DFT results

beta-sodium tetrahydroborate [P4₂/nmc, #137], initialized in the P4̄21c phase / DFT (LDA) / volume per atom: 8.1 Å³ per atom
Heusler SnHfRu₂ / AM05 / volume per atom: 16.2 Å³ per atom
tetragonal ZnCuZr₂Si₄ [P4̄m2, #115] / DFT (PBEsol) / heat of formation: -0.60 eV per atom
Cd4SSe2Te [Pm], +2% biaxial strain in the (001) plane, other dimensions held / DFT (r2SCAN) / directional harmonic mean hole mass ⟨1/mh*⟩⁻¹: 0.263 m₀ / mean biaxial stress (tension positive): 2.060 GPa
orthorhombic B₃N₂P [Imm2, #44], -1.6% axial strain in the [100] direction / GFN1-xTB (tight binding) / me*: 0.65 m₀
GaSe, sheet, -3% uniaxial strain in its plane, at right angles to a shortest lattice vector / DFT (PBE) (remark: without LO-TO splitting) / highest-frequency Γ mode without LO–TO splitting: 298 1/cm
monoclinic Cd₂TeSe [Cm, #8], +1.5% axial strain in the [010] direction / vdW-DF-cx / volume per atom: 31.1 Å³ per atom
W2MoSi6 [C222], +0.75% uniaxial strain along [100] / DFT (PBEsol) / distance from Mo to its farthest first-shell neighbor: 2.671 angstrom / average transverse strain: -0.143 %
hexagonal Ga₂SeS [P6̄m2, #187], +2% axial strain in the [11̄00] direction / revPBE+D3(BJ) / directional harmonic mean hole mass ⟨1/mh*⟩⁻¹: 0.289 m₀
orthorhombic GaInPSb [Pmm2, #25] / MACE-MPA-0 (machine-learned potential) / K0: 53 GPa
Cd2SSe [R3m] / PET-OMat-S (machine-learned potential) / heat of formation: -0.63 eV per atom
K2PbAs2 [Ibam], on the lattice of K2GeAs2 / DFT (PBE) (remark: without LO-TO splitting) / highest-frequency Γ mode without LO–TO splitting: 207 1/cm
orthorhombic NiMnK₂F₇ [Imma, #74] / PBE+U / volume per atom: 14.9 Å³ per atom
trigonal BiSnPdAu [P3m1, #156] / DFT (r2SCAN) / D(E) averaged from about 0.2 eV below to about 0.2 eV above EF: 0.405 states/eV per atom
monoclinic NiPt₃Ge₂Si₂ [Pm, #6], [010]–[100] shear strain: +1.5% / DFT (r2SCAN) / calculated VBM–CBM gap: 0.00 eV
trigonal ZnMgO₂ [P3m1, #156], -3% isotropic strain within the (0001) plane / rigid-ion Morse (force field) / volume per atom: 11.6 Å³ per atom
orthorhombic tridymite (silicon dioxide) [C222₁, #20] / AM05 / volume per atom: 13.9 Å³ per atom [observed: volume 15.08 Å³/atom (diffraction)]
tetragonal Cd₃BN₃ [P4/mmm, #123], -1% axial strain in the [100] direction / WC / D(E) averaged from about 0.2 eV below to about 0.2 eV above EF: 0.082 states/eV per atom / elastic strain energy: 0.682 meV per atom / uniaxial stress (tension positive): -1.611 GPa
hexagonal InPd₂La [P6₃/mmc, #194], under an applied pressure of 8 GPa / MS2 / volume per atom: 20.1 Å³ per atom [observed: InPd2La (P63/mmc) at ambient pressure: volume 21.84 Å³/atom (293 K, diffraction)]
Cu6GaBi [P-6m2], +0.5% biaxial strain in the (0001) plane / DFT (PBE) / lattice constant a: 5.703 angstrom / cell parameter along the c axis: 4.182 angstrom / density: 9.306 g cm⁻³ / avg. NN distance rNN: 2.593 angstrom / shortest Bi–neighbor distance in the first coordination shell: 2.795 angstrom / distance from Bi to its farthest first-shell neighbor: 2.851 angstrom
rhombohedral FeAlO₃ [R3c, #161] / SCAN (remark: not the ground state) / maximum spin magnetic moment on a single atom: 4.143 μB
Ruddlesden–Popper Co₂Sr₃O₅Cl₂, -1.5% axial strain in the [110] direction / PBE+D3(BJ) (remark: doubtful) / net spin moment: 0.25 μ_B/atom
monoclinic Zn₂GeSiN₄ [Pc, #7], -1.5% axial strain in the [001] direction / DFT (PBE) / calculated minimum direct band gap: 2.639 eV
TlInAsBr [Fmmm], +1% biaxial strain in the (100) plane / DFT (PBEsol) / volume per atom: 28.2 Å³ per atom
tetragonal CrYAsS [P4/nmm, #129] / DFT (PBEsol) / net spin moment: 0.00 μ_B/atom
orthorhombic MgLa₂Ge₃Si₃ [Amm2, #38] / DFT (PBEsol) / heat of formation: -0.33 eV per atom
FeOCl [P2/c], -1.5% uniaxial strain along [100] / DFT (PBE) / maximum spin magnetic moment on a single atom: 3.644 μB
tetragonal RuZrPb₂O₆ [P4/mmm, #123] / DFT (PBEsol) / heat of formation: -1.76 eV per atom
monoclinic IrPtSi₂ [Pm, #6] / PET-OMat-S (machine-learned potential) / volume per atom: 14.9 Å³ per atom
hexagonal Ni₂AsSb [P6̄m2, #187] / DFT (r2SCAN) / D(E) averaged from about 0.2 eV below to about 0.2 eV above EF: 0.459 states/eV per atom / mean Fermi velocity ⟨vF⟩: 6.275 10⁵ m/s
alpha-aluminium oxide [R3̄c, #167] / optB88-vdW / me*: 0.37 m₀
orthorhombic TiWO₄ [Cmmm, #65], +2% biaxial strain in (010), no Poisson relaxation / PET-OMat-S (machine-learned potential) (remark: doubtful: it relaxed to a cell whose proportions differ from the given one's by over 8%) / elastic strain energy: 14.77 meV per atom / mean biaxial stress (tension positive): 9.798 GPa